Sb10S3 [R-3m] / vdW-DF-C09 / volume 27.9 Å³ per atom
Fe2Mn [I4/mmm], -4.5% uniaxial strain along [110] / PBEsol (remark: doubtful) / volume 10.4 Å³ per atom
YNbO4 [No. 115] / PBEsol / volume 11.3 Å³ per atom [expt.: YNbO4 (C2/c): volume = 12.36 Å³/atom (diffraction)]
SnGeO4 [P2/c] / PBEsol / volume 10.5 Å³ per atom
VMo2TaC4 [R3m], -3% biaxial strain in the (10-10) plane / PET-OMAD-S (machine-learned potential) / volume 9.7 Å³ per atom
Hf2PtGa [No. 47] / MACE-MPA-0 (machine-learned potential) / volume 18.2 Å³ per atom
Mg2CuZnS4 [No. 99] / PBE / volume 16.8 Å³ per atom
LiCo2Al3O8 [No. 160] / PBE+U / volume 9.5 Å³ per atom